Compound, Symmetry, System, Theory, Remark, Result, measured
rhombohedral Cr2Se3, R-3, -, DFT-PBEsol, -, magnetic moment 1.20 μB per atom, -
HfNb5C5, Cm, -, DFT-PBE, -, ΔHf -0.76 eV per atom, -
Cu2InGaSe4, I-4, +1.5% biaxial strain in the (001) plane, DFT-PBE, -, ΔE vs. the undeformed cell 2.059 meV per atom; average in-plane stress (σxx + σyy)/2 (tensile > 0) 0.957 GPa, -
Na2MgZnAs2, P-4m2, -1% biaxial strain in the (001) plane, DFT-PBEsol, -, cell volume per atom 20.8 A^3/atom, -
Ta2NbN3, P-6m2, -, DFT-PBE, -, ΔHf -1.16 eV per atom, -
InAsO4, Cmcm, -, DFT-PBE, -, lowest q = 0 optical phonon frequency ν_opt (minus sign if imaginary) 71.18 1/cm, -
MnFePtNi, Pmmm, -, DFT-PBEsol, not the ground state, cell parameter a 3.620 angstrom; length of lattice vector b 3.624 angstrom; lattice constant c 3.676 angstrom; density 12.55 g/cm3; mean nearest-neighbor separation 2.561 angstrom; distance from platinum to the closest atom in its first coordination shell 2.561 angstrom, -
CsTiICl2, P4/mmm, -0.75% uniaxial strain along [100], PET-OMat-S (machine-learned potential), -, cell volume per atom 31.6 A^3/atom, -
Y3Sc4N7, C2/m, "(001) biaxial strain, ε∥ = -3.6%, ε⊥ = 0", DFT-PBE, doubtful, ΔE vs. the undeformed cell 51.76 meV per atom, -
Fe2PtPd, Pmm2, -, PET-OMat-S (machine-learned potential), without LO-TO splitting, highest Γ-point phonon frequency 239 1/cm, -
Ba2ZrSnO6, P4/mmm, external pressure of 8 GPa, DFT-PBE, -, calculated minimum direct band gap 2.888 eV, "BaZr0.5Sn0.5O3 (alloy, Pm-3m) at ambient pressure: band gap = 4.2 eV (UV-vis diffuse reflectance at room temperature)"
WS2, -, "2D sheet, +2% in-plane biaxial strain", DFT-r2SCAN, -, E_vac − E_CBM 4.35 eV, -
NaFeAs, P4/nmm, +1.2% (001) biaxial strain, DFT-PBEsol, -, cell parameter a 3.914 angstrom; lattice constant c 6.760 angstrom; density 4.931 g/cm3; mean nearest-neighbor separation 2.539 angstrom; distance from iron to the closest atom in its first coordination shell 2.319 angstrom; maximum distance from Fe to its first-shell neighbors 2.319 angstrom, "unstrained NaFeAs (tetragonal, P4/nmm): a = 3.945, c = 6.997 Å (above structural transition at 52 K)"
HfTi3N2, Pmn21, -2.4% biaxial strain in the (001) plane, DFT-PBEsol, -, mean density of states in a window of roughly ±0.4 eV centred on EF 0.520 states/eV per atom; ΔE vs. the undeformed cell 15.38 meV per atom; average in-plane stress (σxx + σyy)/2 (tensile > 0) -7.824 GPa, -
BaCd2P2, P-3m1, -, DFT-PBE, doubtful, electron effective mass 0.15 m_0, -
Mg2SnGeO6, R3, -, DFT-PBEsol, -, Hill-averaged shear modulus GH 87.87 GPa; modulus of elasticity (Hill average) 223.2 GPa; elastic stiffness c11 319.2 GPa; elastic stiffness c12 130.6 GPa; elastic stiffness c13 81.78 GPa, -
Mg3HgSTe3, Pmm2, -1% uniaxial strain along [100], vdW-DF2, -, calculated minimum direct band gap 1.270 eV, -
ordered Si0.5Sn0.5, Cm, -, DFT-PBEsol, -, ΔHf 0.15 eV per atom, -
Cu3NbSe3S, R3m, -1% biaxial strain in the (11-20) plane, RPBE, -, calculated minimum direct band gap 1.803 eV, -
tetragonal BiOCl, P4/nmm, -, PBE+D3(BJ), -, static relative permittivity 40.0, -
WGe2SiO8, C2, -, DFT-PBEsol, -, density 4.023 g/cm3; mean nearest-neighbor separation 1.707 angstrom; cell parameter a 7.994 angstrom; length of lattice vector b 6.205 angstrom; lattice constant c 8.082 angstrom; β (conventional cell) 92.22 degrees, -
CoAuTl2Al2, R-3m, -, MACE-MPA-0 (machine-learned potential), -, bulk modulus B 44 GPa, -
ordered Sn0.5Ge0.1Si0.4, R3m, +2% (11-20) biaxial strain, DFT-PBEsol, -, cell parameter a 4.261 angstrom; lattice constant c 53.83 angstrom; density 4.668 g/cm3; mean nearest-neighbor separation 2.571 angstrom; distance from germanium to the closest atom in its first coordination shell 2.443 angstrom; maximum distance from Ge to its first-shell neighbors 2.557 angstrom, -
ordered In0.5Ga0.5Se, P3m1, +1.5% (0001) biaxial strain, HSE06@PBE, -, calculated energy band gap 0.86 eV, -